Computed values

r2SCAN+U fit to orders run on CaFe11O16 (Pm, monoclinic), transition: Curie finished: mean-field Curie temperature from energy mapping = 566 K, paramagnetic Curie temperature θ_p by total-energy mapping of magnetic orders = -430 K, magnon bandwidth from energy mapping = 126 meV, spin wave stiffness coefficient from exchange constants fitted to spin configurations = 176 meV Å²
r2SCAN+U+rVV10 fit to orders, mean field run on Hg3CrO2F6 (R-3m, rhombohedral) finished: mean-field Curie temperature from energy mapping = 27 K
r2SCAN fit to orders, mean field run on NaMn2F5 (P-1, triclinic), transition: Curie finished: mean-field Curie temperature from energy mapping = 102 K
r2SCAN+U fit to orders run on Ac2NiMnO6 (R-3), transition: Curie finished: mean-field Curie temperature from energy mapping = 497 K, paramagnetic Curie temperature θ_p by total-energy mapping of magnetic orders = 461 K, magnon bandwidth from energy mapping = 239 meV, spin wave stiffness coefficient from exchange constants fitted to spin configurations = 191 meV Å²
r2SCAN+U fit to orders run on MnFe2GeO6 (R3, rhombohedral), transition: Curie finished: mean-field Curie temperature from energy mapping = 586 K, paramagnetic Curie temperature θ_p by total-energy mapping of magnetic orders = -696 K, magnon bandwidth from energy mapping = 89 meV
r2SCAN fit to orders, mean field run on RbKFe2O4 (C222_1, orthorhombic), transition: Curie finished: mean-field Curie temperature from energy mapping = 1884 K
r2SCAN+U fit to orders run on RbMnCl4 (R-3), transition: Curie finished: mean-field Curie temperature from energy mapping = 397 K, paramagnetic Curie temperature θ_p by total-energy mapping of magnetic orders = 397 K, magnon bandwidth from energy mapping = 99 meV, spin wave stiffness coefficient from exchange constants fitted to spin configurations = 224 meV Å²
r2SCAN+U fit to orders, mean field run on Cs3CrF5 (P4/mbm), transition: Curie finished: mean-field Curie temperature from energy mapping = 100 K
r2SCAN+U fit to orders run on KNiCrF6 (F-43m, cubic), transition: Curie finished: mean-field Curie temperature from energy mapping = 141 K, paramagnetic Curie temperature θ_p by total-energy mapping of magnetic orders = 134 K, magnon bandwidth from energy mapping = 61 meV, spin wave stiffness coefficient from exchange constants fitted to spin configurations = 68 meV Å²
r2SCAN+U fit to orders run on CoWF6 (R-3, rhombohedral), transition: Curie finished: mean-field Curie temperature from energy mapping = 114 K
r2SCAN+U fit to orders, mean field run on K3Cr4F12 (P1, triclinic), transition: Curie finished: mean-field Curie temperature from energy mapping = 404 K
r2SCAN+U fit to orders, mean field run on CrVO3F (Amm2, orthorhombic) finished: mean-field Curie temperature from energy mapping = 288 K
r2SCAN+U fit to orders, mean field run on CrSnO4 (I4_1md, tetragonal), transition: Curie finished: mean-field Curie temperature from energy mapping = 338 K
r2SCAN+U fit to orders, mean field run on Fe3CrO6 (R-3, rhombohedral), transition: Curie finished: mean-field Curie temperature from energy mapping = 868 K
r2SCAN+U fit to orders run on MnO2 (P2/m, monoclinic), transition: Curie finished: mean-field Curie temperature from energy mapping = 168 K, paramagnetic Curie temperature θ_p by total-energy mapping of magnetic orders = 70 K; vs measured: MnO2 (phase not stated): Curie-Weiss temperature -480 K
r2SCAN+rVV10 fit to orders, mean field run on Mn2VBr6 (P2/m, monoclinic), transition: Curie finished: mean-field Curie temperature from energy mapping = 55 K
r2SCAN+U fit to orders, mean field run on NiFe2TiO6 (R3, rhombohedral), transition: Curie finished: mean-field Curie temperature from energy mapping = 280 K
r2SCAN+U fit to orders, mean field run on CrVW2O8 (Cmmm) finished: mean-field Curie temperature from energy mapping = 179 K
r2SCAN fit to orders run on MnVF6 (R-3), transition: Curie finished: mean-field Curie temperature from energy mapping = 189 K, paramagnetic Curie temperature θ_p by total-energy mapping of magnetic orders = 76 K, magnon bandwidth from energy mapping = 123 meV, spin wave stiffness coefficient from exchange constants fitted to spin configurations = 67 meV Å²
r2SCAN+U fit to orders run on pyrochlore Lu2V2O7, transition: Curie finished: mean-field Curie temperature from energy mapping = 86 K, paramagnetic Curie temperature θ_p by total-energy mapping of magnetic orders = 86 K, magnon bandwidth from energy mapping = 59 meV, spin wave stiffness coefficient from exchange constants fitted to spin configurations = 103 meV Å²; vs measured: Curie-Weiss temperature 97.4 K (from the high-temperature magnetic susceptibility, on a powder)
r2SCAN+U fit to orders, mean field run on Sr2CrO4Cl (Pbcm, orthorhombic) finished: mean-field Curie temperature from energy mapping = 3 K